First-principles data

1. clinopyroxene NaScGe2O6: HSE theoretical least direct gap 5.70 eV
2. Ce2GdAs2 in #166: r²SCAN formation energy -1.25 eV/atom
3. SrBr2 in #12: the RPA on the volume (on PBEsol's orbitals) volume by the RPA 35.45 Å³ per atom [measured: SrBr2 (P4/n): volume = 32.08 Å³/atom (diffraction)]
4. SrRh5Si3 in #63: r²SCAN magnetic moment 0.00 μB/atom
5. AgVF7 in #4: r2SCAN+U formation energy -2.29 eV/atom
6. KSn2Cl5 in I4/mcm: r2SCAN+rVV10 volume 26.9 Å³/atom
7. TiCuSb in Cmcm: r²SCAN formation energy -0.20 eV/atom
8. Ac2MnPoO6 in #225: PBE+U largest atomic moment 4.04 μB, magnetisation 0.00 T, lead of parallel spins over the best other order -24 meV per magnetic atom
9. herbertsmithite (Cu3Zn(OH)6Cl2): r2SCAN+rVV10 volume 10.3 Å³/atom [measured: volume = 10.49 Å³/atom (150 K, diffraction)]
10. Li2TiGeO5 in #2: r²SCAN formation energy -2.49 eV/atom
11. ZrSn2S6 in #162: r2SCAN+rVV10 magnetic moment 0.00 μB/atom
12. CsNaSr2Cl6 in #31: r2SCAN+rVV10 volume 31.1 Å³/atom
13. inverse perovskite LiBaF3: r2SCAN0 magnetic moment 0.00 μB/atom
14. HfPd3 in Pm-3m: GGA-PBE magnetic moment 0.00 μB/atom
15. ErHf2B6 in #191: GGA-PBE formation energy -0.90 eV/atom
16. Cs4Au3I13 in #204: r2SCAN+rVV10 formation energy -0.79 eV/atom
17. Bi2WO6 in #29: HSE06+D3 formation energy -1.67 eV/atom [measured: formation enthalpy = -1441 kJ/mol (oxide-melt solution calorimetry)]
18. Ra4SrUO8 in #5: r²SCAN density 7.97 g/cm³, energy above competing phases 13 meV/atom, cohesive energy 5.62 eV/atom
19. NaLa3V4O12 in #1: r2SCAN+U magnetic moment 0.00 μB/atom
20. MoO3 in P4/nmm: r2SCAN+U density 4.21 g/cm³, energy above competing phases 27 meV/atom [measured: MoO3 (Pnma): density = 4.69 g/cm³ (298 K)]
21. PtSb2 in Pnnm: the RPA on formation and cohesion (on PBEsol's orbitals) formation energy by the RPA -0.51 eV per atom [measured: PtSb2 (Pa-3): formation enthalpy = -159.6 kJ/mol (powder, high-temperature direct synthesis calorimetry)]
22. LaMn4Th3N8 in #123: r²SCAN volume 13.2 Å³/atom
23. B2SeS in P3m1: r2SCAN+rVV10 volume 15.2 Å³/atom
24. Na3Bi3O8 in #6: r2SCAN+D3 volume 13.9 Å³/atom